Calculated properties

According to PET-OMat-S (machine-learned potential), TaPt8 (I4/mmm) has a mean atomic volume of 15.7 Å³ per atom.
At the r2SCAN meta-GGA level, MnPSiO (Pmc21) shows a mean atomic volume of 16.2 Å³ per atom.
At the r2SCAN+rVV10 level, YbNi2Ge2 (I4/mmm) (+1.5% uniaxial strain along [001]) shows a mean atomic volume of 15.7 Å³ per atom.
According to vdW-DF3-opt1, TiSnPt2S8 (P2/m) has a mean atomic volume of 19.3 Å³ per atom.
According to HSE06 hybrid DFT, Sc2TaCo (Imm2) (+2% biaxial strain in the (010) plane) has a mean atomic volume of 18.7 Å³ per atom.
According to PET-MAD-S 1.6 (machine-learned potential), KBiSeTe (R3m) has a mean atomic volume of 33.9 Å³ per atom.
At the r2SCAN meta-GGA level, YPt2Sb (P63/mmc) shows a mean atomic volume of 20.3 Å³ per atom.
According to DFT (PBEsol), Pb2GeMgTe4 (Cmmm) (at 4 GPa) has a mean atomic volume of 27.9 Å³ per atom.
At the MACE-MPA-0 (machine-learned potential) level, RuNiPtIn (F-43m) shows a mean atomic volume of 15.2 Å³ per atom.
According to DFT (PBEsol), Cr2Ir (Fd-3m) (+0.5% biaxial strain in the (001) plane) has a mean atomic volume of 12.1 Å³ per atom.
At the BEEF-vdW level, Ir3Co4 (Immm) (at 3 GPa) (remark: doubtful) shows a mean atomic volume of 12.4 Å³ per atom.
At the r2SCAN+rVV10+SOC level, ZrTaSe2Te2 (P-3m1) (at 1 GPa) shows a mean atomic volume of 25.5 Å³ per atom.
According to PET-OMat-S (machine-learned potential), PtPd6Hg (P4/mmm) has a mean atomic volume of 16.0 Å³ per atom.
According to HSE06+D3, C10H4Cl2N2S (P-1) has a mean atomic volume of 13.2 Å³ per atom. When it is measured, the volume is 13.25 Å³/atom (299 K, diffraction).
According to PET-MAD-S 1.6 (machine-learned potential), La4Pd3Rh (Cm) (Cm order) has a mean atomic volume of 24.6 Å³ per atom.
According to DFT (PBEsol), LaPt2GeSb (P4/nmm) has a mean atomic volume of 20.6 Å³ per atom.